Simulation summary

MgZn2O3 (P63mc) / DFT-PBEsol / G_Hill 42.26 GPa / Hill-averaged Young's modulus 114.8 GPa / C11 199.8 GPa / C12 116.0 GPa / C13 100.9 GPa
Ni2CuAl2 (P3m1, no. 156) / MACE-MPA-0 (machine-learned potential) / G_Hill 55.33 GPa / Hill-averaged Young's modulus 144.4 GPa / C11 195.9 GPa / C12 101.6 GPa / C13 64.11 GPa / C33 261.7 GPa
ordered Si0.5Ge0.5 (P6_3/mmc, no. 194) / PET-MAD-S 1.6 (machine-learned potential) / G_Hill 32.68 GPa / Hill-averaged Young's modulus 86.79 GPa / relative energy E_rel (reference: I-4m2 structure) 489.2 meV atom⁻¹ / Hill-averaged Poisson ratio 0.328 / vL (polycrystal) 5.204 km/s / aggregate shear-wave velocity VS 2.633 km/s
W2MoSi6 (C222, no. 21) / AM05 / G_Hill 165.9 GPa / Hill-averaged Young's modulus 404.8 GPa / Hill-averaged Poisson ratio 0.220 / vL (polycrystal) 7.224 km/s / aggregate shear-wave velocity VS 4.329 km/s / elastic-constant Debye temperature TD 603.7 K
Mg2TiGeO6 (R3, no. 146) / MACE-MPA-0+D3(BJ) (machine-learned potential) / G_Hill 88.22 GPa / Hill-averaged Young's modulus 224.8 GPa / C11 322.2 GPa / C12 132.4 GPa / C13 81.79 GPa / C33 270.3 GPa
Pb2MgSeTe2 (P-3m1, no. 164) / PET-OMat-S (machine-learned potential) / G_Hill 21.27 GPa / Hill-averaged Young's modulus 54.68 GPa / C11 67.02 GPa / C12 26.23 GPa / C13 32.83 GPa / C33 63.88 GPa
Ga2AlP2As (P3m1, no. 156) / MACE-MPA-0+D3(BJ) (machine-learned potential) / G_Hill 40.98 GPa / Hill-averaged Young's modulus 106.4 GPa / C11 154.0 GPa / C12 61.91 GPa / C13 50.46 GPa / C33 158.9 GPa
Ga3AlO6 (R3) / GFN1-xTB (tight binding) / G_Hill 24.24 GPa / Hill-averaged Young's modulus 68.70 GPa / C11 231.1 GPa / C12 126.8 GPa / C13 78.67 GPa / C33 219.8 GPa
In4BSb5 (Cm, no. 8) / PET-OMat-S (machine-learned potential) / G_Hill 22.27 GPa / Hill-averaged Young's modulus 57.04 GPa / Hill-averaged Poisson ratio 0.281 / empirically estimated Vickers hardness 3.363 GPa / vL (polycrystal) 3.616 km/s / aggregate shear-wave velocity VS 1.997 km/s
InGaAl2N4 (P-42m) / DFT-PBEsol / G_Hill 92.78 GPa / Hill-averaged Young's modulus 237.4 GPa / C11 254.4 GPa / C12 143.1 GPa / C13 143.8 GPa
RuVO4 (P21/c) / SevenNet-0 (machine-learned potential) / G_Hill 66.56 GPa / Hill-averaged Young's modulus 183.8 GPa / Hill-averaged Poisson ratio 0.381 / vL (polycrystal) 7.498 km/s / aggregate shear-wave velocity VS 3.292 km/s / elastic-constant Debye temperature TD 518.3 K
S (P3121) / PBE+D3(BJ) / G_Hill 9.32 GPa / Hill-averaged Young's modulus 23.46 GPa / C11 14.03 GPa / C12 5.03 GPa / C13 11.05 GPa; vs measured: S (Fddd): Young's modulus = 19.4 GPa; S (orthorhombic, Fddd): shear modulus = 5.3 GPa (single crystal, 298 K, isotropic average)
InGaAlAs3 (Cm) / SevenNet-l3i5 (machine-learned potential) / G_Hill 27.53 GPa / Hill-averaged Young's modulus 71.11 GPa
BaZrO3 (BZO) (Pm-3m, no. 221), keeping the BaMoO3 lattice / CHGNet 0.3.0 (machine-learned potential) / G_Hill 80.96 GPa / Hill-averaged Young's modulus 216.6 GPa / C11 386.1 GPa / C12 141.0 GPa / C44 61.00 GPa / Hill-averaged Poisson ratio 0.338; vs measured: unstrained BaZrO3 (Pm-3m): shear modulus = 103 GPa, Young's modulus = 240.5 GPa (polycrystal, 96% dense, 298 K), Poisson's ratio = 0.31
wurtzite cadmium sulphide (P6_3mc, no. 186) / DFT-PBEsol / G_Hill 17.54 GPa / Hill-averaged Young's modulus 48.08 GPa / C11 86.71 GPa / C12 52.93 GPa / C13 45.51 GPa; vs measured: shear modulus = 15 GPa (hexagonal, polycrystal, 293 K), Young's modulus = 41 GPa (polycrystal, 298 K), C11 = 87 GPa (hexagonal, single crystal, 298 K), C12 = 53.2 GPa (hexagonal, single crystal, constant electric field), C13 = 47.9 GPa
hcp magnesium metal / PET-OMat-S (machine-learned potential) / G_Hill 19.68 GPa / Hill-averaged Young's modulus 48.84 GPa / relative energy E_rel (reference: R-3m structure) -3.98 meV atom⁻¹ / Hill-averaged Poisson ratio 0.241 / vL (polycrystal) 5.691 km/s / aggregate shear-wave velocity VS 3.325 km/s; vs measured: shear modulus = 17 GPa (298 K, annealed), Young's modulus = 45 GPa (soft), Poisson's ratio = 0.29 (isotropic), longitudinal speed of sound = 5823 m/s (293 K), transverse speed of sound = 3050 m/s (298 K, annealed)
Ni4Ti3Al (Im-3m, no. 229) / EAM (force field) / G_Hill 33.06 GPa / Hill-averaged Young's modulus 90.68 GPa / C11 125.9 GPa / C12 113.3 GPa / C44 82.46 GPa / Hill-averaged Poisson ratio 0.371
PtAg (P4/mmm, no. 123) / PET-OMAD-S (machine-learned potential) / G_Hill 57.08 GPa / Hill-averaged Young's modulus 155.0 GPa / C11 323.8 GPa / C12 94.15 GPa / C13 146.4 GPa / C33 220.5 GPa
PtZn3SiS2 (R-3m, no. 166) / PET-OMat-S (machine-learned potential) / G_Hill 11.41 GPa / Hill-averaged Young's modulus 31.96 GPa / C11 54.80 GPa / C12 36.15 GPa / C13 53.66 GPa / C33 163.1 GPa
tetragonal rutile stannic oxide / DFT-PBE / G_Hill 82.88 GPa / Hill-averaged Young's modulus 214.1 GPa / C11 206.6 GPa / C13 127.3 GPa / C33 374.8 GPa / C44 84.17 GPa; vs measured: shear modulus = 101.67 GPa (rutile, 298 K, Hill average from single-crystal constants, ultrasonic pulse), Young's modulus = 263 GPa (298 K), C11 = 261.7 GPa (cassiterite (rutile structure), 298 K), C13 = 155.5 GPa (cassiterite (rutile structure), 298 K), C33 = 449.6 GPa (cassiterite (rutile structure), 298 K), C44 = 103.1 GPa (single crystal, 300 K)
K2TaNbS6 (P4/mmm, no. 123) / SevenNet-0 (machine-learned potential) / G_Hill 33.81 GPa / Hill-averaged Young's modulus 86.89 GPa / relative energy E_rel (reference: Pmm2 structure) 94.39 meV atom⁻¹
ordered HgS0.5Se0.5 (P-4m2, no. 115) / Stillinger-Weber (force field) / G_Hill 21.27 GPa / Hill-averaged Young's modulus 56.99 GPa / C11 90.50 GPa / C12 38.99 GPa / C13 48.67 GPa / C33 80.33 GPa
InGaAsBi (Pmm2, no. 25) / DFT-PBEsol / G_Hill 20.20 GPa / Hill-averaged Young's modulus 53.09 GPa
HfW3S4O4 (Cmmm, no. 65) / MACE-MPA-0 (machine-learned potential) (remark: doubtful: it relaxed to a cell whose proportions differ from the given one's by over 8%) / G_Hill 41.39 GPa / Hill-averaged Young's modulus 108.8 GPa